crystal & space group & case & theory & remark & ΔH$_{f}$ [eV per atom] & expt. \\
\hline
Ba$_{2}$Mg$_{3}$Hf$_{2}$Co$_{2}$ & P2/m, no. 10 & - & DFT (PBE) & - & 0.14 & - \\
SnF$_{4}$ (tin(IV) fluoride) & I4/mmm, no. 139 & - & rev-vdW-DF2 & - & -2.44 & formation enthalpy = -1171 kJ/mol \\
ordered Cd$_{0.5}$Zn$_{0.5}$Se & P3m1, no. 156 & - & DFT-LDA & - & -0.58 & - \\
ordered In$_{0.5}$Ga$_{0.5}$Se & R3m, no. 160 & - & PBE+D3(BJ) & - & -0.49 & - \\
CaCl2 & R-3m & - & PET-OMat-S (machine-learned potential) & doubtful: it includes the strain energy of another functional's geometry & -2.57 & CaCl2 (hydrophilite, Pnnm): formation enthalpy = -2.749 eV/atom (298.15 K) \\
In$_{2}$GaAlO$_{6}$ & Cm, no. 8 & - & SevenNet-0 (machine-learned potential) & - & -1.93 & - \\
BaSrNbTiO$_{6}$ & P4/nmm, no. 129 & - & DFT (PBEsol) & - & -3.11 & - \\
Fe$_{2}$NiPt$_{5}$ & I4/mmm, no. 139 & - & DFT (PBEsol) & - & -0.19 & - \\
monoclinic zirconium dioxide & P2$_{1}$/c, no. 14 & - & vdW-DF-cx & doubtful: it includes the strain energy of another functional's geometry & -3.70 & formation enthalpy = -1094 kJ/mol (α, 298 K) \\
ZrPbO$_{4}$ & I4$_{1}$/amd, no. 141 & - & SevenNet-l3i5 (machine-learned potential) & - & -1.91 & - \\
LaYScAlO$_{6}$ & R3, no. 146 & - & SevenNet-l3i5 (machine-learned potential) & - & -3.37 & - \\
Sn$_{2}$SiGe$_{3}$ & Imm2, no. 44 & - & PBE+rVV10L & doubtful: it includes the strain energy of another functional's geometry & 0.08 & - \\
Ta3Nb3P2N4 & P1 & - & LAK & doubtful: it includes the strain energy of another functional's geometry & -0.86 & - \\
SnPt3S2Se6 & - & sheet & r2SCAN meta-GGA & - & -0.44 & - \\
Mg2SnGeN4 & Pc & - & DFT-LDA & doubtful: it includes the strain energy of another functional's geometry & -0.77 & - \\
WGeSi & I4mm, no. 107 & - & SCAN & doubtful: it includes the strain energy of another functional's geometry & -0.07 & - \\
Al$_{5}$InAs$_{5}$P & Cm, no. 8 & - & DFT (PBEsol) & doubtful: it includes the strain energy of another functional's geometry & -0.40 & - \\
ScBiSb$_{2}$Se$_{3}$Te$_{3}$ & Pm, no. 6 & - & WC & doubtful: it includes the strain energy of another functional's geometry & -0.49 & - \\
ReMo$_2$WS$_8$ & Pm & - & DFT (PBEsol) & doubtful: it includes the strain energy of another functional's geometry & -0.84 & - \\
NbWS$_{4}$ & Cm, no. 8 & - & RPBE & doubtful: it includes the strain energy of another functional's geometry & -0.75 & - \\
Ta2WNb3C3N3 & P31m & - & r2SCAN meta-GGA & - & -0.86 & - \\
ordered Hf$_{0.5}$Ti$_{1.5}$N & Amm2, no. 38 & - & PET-MAD-S 1.6 (machine-learned potential) & - & -1.44 & - \\
YSc$_{2}$Al$_{2}$N$_{5}$ & R3m, no. 160 & - & DFT-LDA & - & -1.92 & - \\
RuNiAl6 & P-6m2 & - & DFT-LDA & - & -0.44 & - \\
Ga$_{6}$PN$_{5}$ & Cm, no. 8 & - & MACE-MPA-0 (machine-learned potential) & - & 0.12 & - \\
Al$_{3}$Sn & I4/mmm, no. 139 & - & DFT (PBEsol) & - & 0.12 & - \\
Ga$_{2}$Sc$_{3}$InN$_{6}$ & Cm, no. 8 & - & DFT (PBE) & doubtful: it includes the strain energy of another functional's geometry & -0.82 & - \\
ordered Mg$_{0.5}$Zn$_{0.5}$Se & R3m, no. 160 & - & DFT (PBE) & doubtful: it includes the strain energy of another functional's geometry & -0.97 & - \\
HfTiAs$_{2}$Br$_{2}$ & Pm, no. 6 & - & PBE+D3(BJ) & - & -0.88 & - \\
CdMg$_{3}$Zn$_{2}$Se$_{6}$ & P3m1, no. 156 & - & DFT-LDA & - & -0.91 & - \\
GaSc$_{3}$SeTe$_{5}$ & Pm, no. 6 & - & PBE+SOC & doubtful: it includes the strain energy of another functional's geometry & -1.00 & - \\
AgTcO$_{4}$ (silver pertechnetate) & I4$_{1}$/a, no. 88 & - & rSCAN & doubtful: it includes the strain energy of another functional's geometry & -1.23 & - \\